DFT results

| compound | space group | case | functional | remark | lowest direct E_g^QP (G0W0 from r2SCAN) [eV] | E_g,dir − E_g (G0W0 on r2SCAN) [eV] | observed |
|---|---|---|---|---|---|---|---|
| beta-PrZnPO | R-3m | - | G0W0@r2SCAN | 4f levels left out | 2.09 | 0.00 | - |
| SiP | I4/m | - | G0W0@r2SCAN | - | 1.98 | 0.23 | SiP (Cmc21): band gap 1.71 eV |
| TlPF6 | R-3 | start: r²SCAN | G0W0@r2SCAN | - | 10.10 | 0.05 | - |
| InGeSiP | Pmn21 | start: r²SCAN | G0W0@r2SCAN | - | 1.48 | 0.00 | - |